First-principles data

Hg4Zn4S3Te5 (P3m1) by PET-MAD-S 1.6+D3(BJ) (machine-learned potential) → ΔE_f -0.41 eV per atom
beta-pearl ash, ε_[010] = +1.5%, uniaxial by PBE → CBM effective mass 0.60 m_e
Sr₂TiHfO₆ (Fm3̄m) by MACE-MPA-0 (machine-learned potential) → atomic volume 13.2 Å^3/atom
brookite (titania), -4.5% biaxial strain parallel to (001) by HSEsol → computed lowest direct band-gap energy E_dir 3.694 eV; vs experiment: unstrained TiO2 (brookite, Pbca): band gap = 3.1 eV
LaY₃O₆ (R3), +2.4% biaxial strain parallel to (0001) by PBEsol → strain perpendicular to the (0001) plane -2.452 %
Sn2GeSiO8 (Cmm2) by AM05 → m_h* (harmonic average over directions) 1.565 m_e
MgZn₃S₄ (Cm) by PBE → atomic volume 20.9 Å^3/atom
CaFe₂S₄ (I4₁/amd) by PET-OMat-S (machine-learned potential) → atomic volume 18.2 Å^3/atom
ScZnAlO4 (R3m) by LDA → atomic volume 10.5 Å^3/atom
Ge₃Si₅ (Pmm2), +1% biaxial strain parallel to (001) by PET-OMat-S (machine-learned potential) → strain energy E_s 1.863 meV/atom, ⟨σ_∥⟩ (tension positive) 1.375 GPa
CdZnO₂ (P3m1), ε = +2% along [0001], all other strain components zero by PBEsol → average nearest-neighbor distance 2.030 Å, minimum distance from Zn to its nearest neighbors 1.952 Å, first-shell Zn bond distance (max.) 2.042 Å
NbNiAl₂ (I4̄m2) by PBEsol → lowest ω_opt(Γ) (< 0 if imaginary) 130.9 cm-1
SbNbC₂, two-dimensional structure by HSEsol (remark: doubtful) → valence band maximum below the vacuum level 6.34 eV
Hf₃ZrO₈ (I4̄2m), ε_[001] = +1%, uniaxial by PBEsol → CBM effective mass 0.84 m_e
In5N2Sb3 (R3m) by PET-OMat-S (machine-learned potential) → compression modulus 41 GPa
NiCo₃Si₈ (Cmmm) by PBE → ΔE_f -0.44 eV per atom
CuGaO₂ (copper(I) gallium oxide) (P3m1), ε_biax = +1% in the (0001) plane, all other strains zero by PBE+D3(BJ) → computed E_gap 0.00 eV; vs experiment: unstrained CuGaO2 (phase not stated): optical gap = 3.6 eV (direct absorption edge, at F and L points)
NbMoN₂ (Imm2), +3% biaxial strain parallel to (001) by MACE-MPA-0 (machine-learned potential) → strain energy E_s 37.28 meV/atom, ⟨σ_∥⟩ (tension positive) 18.18 GPa
GeSi3 (R3m), -2% biaxial strain in the (0001) plane by PET-OMat-S (machine-learned potential) (remark: without LO-TO splitting) → highest optical phonon frequency at Γ 504 cm-1; vs experiment: Si0.75Ge0.25 (diamond-type random alloy, Fd-3m): highest zone-centre phonon = 502 cm⁻¹ (film, 300 K, Raman scattering)
10H-ZnS (P63mc) by PBEsol → m_h* (harmonic average over directions) 0.384 m_e; vs experiment: ZnS (phase not stated): hole mass = 0.59 m_e
MgIn2HfO6 (P-3m1), +2.25% uniaxial strain along [11-20] by r2SCAN+D3(BJ)-ATM → CBM effective mass 0.33 m_e
Mn₃Fe₂O₅ (R3̄m) by MACE-MPA-0 (machine-learned potential) → lowest ω_opt(Γ) (< 0 if imaginary) 61.11 cm-1
Zn2SSe (P-4m2), -0.5% uniaxial strain along [100] by SevenNet-l3i5 (machine-learned potential) (remark: without LO-TO splitting) → highest optical phonon frequency at Γ 268 cm-1
SbNbTe4, sheet, +3% uniaxial strain in its plane, at right angles to a shortest lattice vector, other dimensions held by PBEsol (remark: doubtful) → strain energy E_s 4.156 meV/atom
ZrCr₃N₄ (Cmmm), external pressure of 3 GPa by PBE → first-shell N bond distance (max.) 2.211 Å, volumetric strain -1.259 %
Sn4S7Se (R3m), -0.8% biaxial strain in the (10-10) plane by LDA → CBM effective mass 0.36 m_e
CdZn₅S₆ (P3m1), +3% biaxial strain parallel to (0001) by GLLB-SC → CBM effective mass 0.19 m_e
ThMn₂ (P6₃/mmc), spin-unpolarized by PBEsol → lattice parameter along the a axis 5.213 Å, c 8.056 Å, volumetric mass density 11.98 g/cm³, average nearest-neighbor distance 2.641 Å
Mn₃Co₃Ga₂N₂ (Pmmm), -3% biaxial strain parallel to (100) by PBEsol → net magnetization 0.16 μB/atom
HfNbTi₂Si₄ (Pmmm), ε_biax = +1.5% in the (100) plane, all other strains zero by PBEsol → density of states within about 0.2 eV of the Fermi energy 0.576 states/eV per atom, strain energy E_s 5.983 meV/atom, ⟨σ_∥⟩ (tension positive) 4.434 GPa
WMoTe₄, two-dimensional structure by HSE06 → computed E_gap 1.63 eV
ZrSi3Ge4 (P3m1) by PBE (remark: doubtful) → density of states within about 0.2 eV of the Fermi energy 0.157 states/eV per atom